Computed values

compound  method  unit-cell edge length a [Å]  c-axis lattice parameter [Å]  experiment
zircon-type lutetium(III) phosphate  vdW-DF3-opt2  6.808  5.981  a = 6.792, c = 5.954 Å (diffraction)